Computed values

When a 2D sheet of aluminum trichloride is calculated with DFT (LDA) (remark: without LO-TO splitting), the highest Γ-point phonon frequency is 502 1/cm. We ran DFT-PBE on KBiSn<sub>2</sub>O<sub>6</sub> (C2/m) (remark: without LO-TO splitting) and found that its highest Γ-point phonon frequency is 691 1/cm. We ran PBE+D4 on AlBNAs (P-6m2) (remark: without LO-TO splitting) and found that its highest Γ-point phonon frequency is 957 1/cm. When Ba2SbI (P4/mmm) (+2.4% biaxial strain in the (001) plane, other dimensions held) is calculated with revPBE+D3(BJ) (remark: without LO-TO splitting), the highest Γ-point phonon frequency is 118 1/cm. We ran rVV10 on CuSnO<sub>2</sub> (P4mm) (remark: without LO-TO splitting) and found that its highest Γ-point phonon frequency is 509 1/cm. We ran PBE+D3(BJ) on YLuCl<sub>6</sub> (C2) (-1% uniaxial strain along [100]) (remark: without LO-TO splitting) and found that its highest Γ-point phonon frequency is 262 1/cm. When ordered Ge<sub>0.25</sub>Si<sub>0.75</sub> (R3m) is calculated with Tersoff (force field) (remark: without LO-TO splitting), the highest Γ-point phonon frequency is 518 1/cm. Experimentally, Ge0.25Si0.75 (diamond-type random alloy, Fd-3m) has a highest zone-centre phonon of 502 cm⁻¹ (film, 300 K, Raman scattering). When trigonal Te (P3121) is calculated with PBEsol+D3(BJ) (remark: without LO-TO splitting), the highest Γ-point phonon frequency is 128 1/cm. When Te (P3121) is measured, the highest zone-centre phonon is 141 cm⁻¹ (Raman at room temperature). When ordered Si<sub>0.5</sub>Ge<sub>0.5</sub>O<sub>2</sub> (Cmmm) is calculated with DFT (LDA) (remark: without LO-TO splitting), the highest Γ-point phonon frequency is 893 1/cm. When Sn<sub>4</sub>Si<sub>3</sub>C (Pm) is calculated with GFN1-xTB (tight binding) (remark: without LO-TO splitting), the highest Γ-point phonon frequency is 754 1/cm. When B2 nickel monoaluminide (Pm-3m) (+1% biaxial strain in the (001) plane) is calculated with MACE-MPA-0 (machine-learned potential) (remark: without LO-TO splitting), the highest Γ-point phonon frequency is 271 1/cm. We ran GFN1-xTB (tight binding) on rocksalt titanium monocarbide (Fm-3m) (remark: without LO-TO splitting) and found that its highest Γ-point phonon frequency is 381 1/cm. When InGaP2 (P3m1) (+5.4% shear strain between [1-100] and [11-20]) is calculated with RPBE (remark: without LO-TO splitting), the highest Γ-point phonon frequency is 334 1/cm. Experiment gives unstrained InGaP2 (alloy, F-43m) a highest zone-centre phonon of 372 cm⁻¹ (infrared transmission). We ran PET-OMat-S (machine-learned potential) on L12 TaCo3 (Pm-3m) (remark: without LO-TO splitting) and found that its highest Γ-point phonon frequency is 245 1/cm. When ordered In<sub>0.5</sub>Sc<sub>0.5</sub>N (P3m1) (-2% uniaxial strain along [1-100]) is calculated with DFT-PBEsol (remark: without LO-TO splitting), the highest Γ-point phonon frequency is 566 1/cm. We ran DFT-PBEsol on titanium monoarsenide (Fm-3m) (remark: without LO-TO splitting) and found that its highest Γ-point phonon frequency is 278 1/cm. We ran PET-MAD-S 1.6 (machine-learned potential) on AlB<sub>4</sub>N<sub>5</sub> (R3m) (remark: without LO-TO splitting) and found that its highest Γ-point phonon frequency is 1244 1/cm. We ran SevenNet-0+D3(BJ) (machine-learned potential) on HgLi2GeO4 (C222_1, No. 20) (remark: without LO-TO splitting) and found that its highest Γ-point phonon frequency is 685 1/cm. When ordered Sn<sub>0.5</sub>Si<sub>0.5</sub>O<sub>2</sub> (Cmmm) (+0.5% biaxial strain in the (010) plane) is calculated with DFT-PBEsol (remark: without LO-TO splitting), the highest Γ-point phonon frequency is 816 1/cm. When ordered W<sub>0.5</sub>Mo<sub>0.5</sub>O<sub>3</sub> (P4mm) is calculated with DFT-PBEsol (remark: without LO-TO splitting), the highest Γ-point phonon frequency is 1009 1/cm. When calcium sulphate (F-43m) (-0.5% uniaxial strain along [001]) is calculated with DFT-PBEsol (remark: doubtful: differences from other cells or methods may come from unequal k-meshes, smearings or other settings; without LO-TO splitting), the highest Γ-point phonon frequency is 1081 1/cm. As measured, unstrained CaSO4 (Cmcm) has a highest zone-centre phonon of 1160 cm⁻¹ (Raman). We ran DFT-PBE on WTiSi<sub>2</sub> (P-6m2) (remark: without LO-TO splitting) and found that its highest Γ-point phonon frequency is 413 1/cm. We ran DFT-PBEsol on ordered Cd<sub>0.5</sub>Zn<sub>0.5</sub>Te (P-4m2) (+2.4% biaxial strain in the (110) plane, other dimensions held) (remark: without LO-TO splitting) and found that its highest Γ-point phonon frequency is 161 1/cm. We ran DFT-PBE on rocksalt hafnium monocarbide (+1% uniaxial strain along [001]) (remark: without LO-TO splitting) and found that its highest Γ-point phonon frequency is 432 1/cm. We ran SevenNet-l3i5 (machine-learned potential) on Pb<sub>3</sub>SnTi<sub>2</sub>O<sub>9</sub> (Pmm2) (remark: without LO-TO splitting) and found that its highest Γ-point phonon frequency is 768 1/cm. We ran GFN1-xTB (tight binding) on ordered Sn<sub>0.125</sub>Si<sub>0.875</sub> (R3) (on the lattice of GeSi7) (remark: without LO-TO splitting) and found that its highest Γ-point phonon frequency is 459 1/cm. We ran MACE-MPA-0 (machine-learned potential) on Mg<sub>3</sub>CuO<sub>4</sub> (C2/m) (remark: without LO-TO splitting) and found that its highest Γ-point phonon frequency is 511 1/cm. We ran DFT-PBE on boron nitride (F-43m) (-2.4% uniaxial strain along [110]) (remark: without LO-TO splitting) and found that its highest Γ-point phonon frequency is 1085 1/cm. In experiments on unstrained BN (zinc blende (cubic), F-43m), the highest zone-centre phonon is 1056 cm⁻¹ (Raman scattering). We ran DFT-PBE on sinoite (disilicon dinitride oxide) (+0.5% uniaxial strain along [001]) (remark: without LO-TO splitting) and found that its highest Γ-point phonon frequency is 1042 1/cm. We ran DFT (LDA) on HfNb<sub>3</sub> (P-6m2) (remark: without LO-TO splitting) and found that its highest Γ-point phonon frequency is 237 1/cm. When a sheet of PbSe (+1% uniaxial strain in its plane, at right angles to a shortest lattice vector) is calculated with PET-OMat-S (machine-learned potential) (remark: without LO-TO splitting), the highest Γ-point phonon frequency is 165 1/cm. We ran PET-OMat-S (machine-learned potential) on Sn<sub>3</sub>Si<sub>3</sub>CGe<sub>5</sub> (P3m1) (remark: without LO-TO splitting) and found that its highest Γ-point phonon frequency is 520 1/cm.